formula	symmetry	method	cell volume per atom [Å3/atom]	lab value
Ag2Si3O7	Cmc21	r2SCAN meta-GGA	14.3	-
actinium magnesium antimonide (AcMg3Sb3)	R-3	r²SCAN+rVV10	32.2	-
molybdenum carbide (MoC)	Immm	DFT (PBEsol)	10.2	-
yttrium palladium silicide (Y6Pd16Si7)	Fm-3m	r2SCAN meta-GGA	16.6	-
Rb2ZnSiTe2Se2	P-421m	r²SCAN+rVV10	30.2	-
Bi4Si3O12	I-43d	r2SCAN meta-GGA	14.4	volume 14.32 Å³/atom (diffraction)
Zr-Al-Sn compound ZrAl2Sn	I4/mmm	r2SCAN meta-GGA	19.1	-
CdFe16Ge7O32	Cm	r²SCAN+U	10.9	-
tetragonal TlInSe2	I4/mcm	LAK	31.2	volume 27.90 Å³/atom (diffraction)
Sr-Cu-Al compound Sr2Cu2Al	Immm	r2SCAN meta-GGA	25.1	-
Ti-Co-Ga compound Ti2Co3Ga	P-3m1	r2SCAN meta-GGA	12.6	-
rubidium niobium oxide (RbNb4O10)	P-1	r2SCAN meta-GGA	17.1	-
Cu2Ti4O9	C2/m	r²SCAN+U	13.5	-
BeS	R3m	HSE06+D3	13.8	-
lead cobalt fluoride (PbCo7F16)	C2	r²SCAN+U	12.3	-
Sn6SiO8	P63mc	HSE06 hybrid DFT	18.5	volume 18.77 Å³/atom (diffraction)
rhodium telluride (RhTe2)	Pnma	r²SCAN+rVV10	23.8	RhTe2 (Pa-3): volume 22.27 Å³/atom (diffraction)
mercury molybdenum telluride (HgMo2Te4)	P-3m1	r²SCAN+rVV10	26.4	-
La9Ta2PoO21	C2/m	r²SCANh	15.3	-
MgCl2·2H2O	C2/m	r²SCAN+rVV10	12.2	volume 12.65 Å³/atom (298 K, diffraction)
B1 ScSb	-	r²SCAN+rVV10	25.1	volume 24.87 Å³/atom (diffraction)
Co-Ni-Pt compound Co3Ni2Pt	C2	r2SCAN meta-GGA	11.6	-
cobalt aluminum oxide (CoAlO3)	R3c	PBE0	8.4	-
Mg32TeSe25S6	P3m1	r2SCAN meta-GGA	25.8	-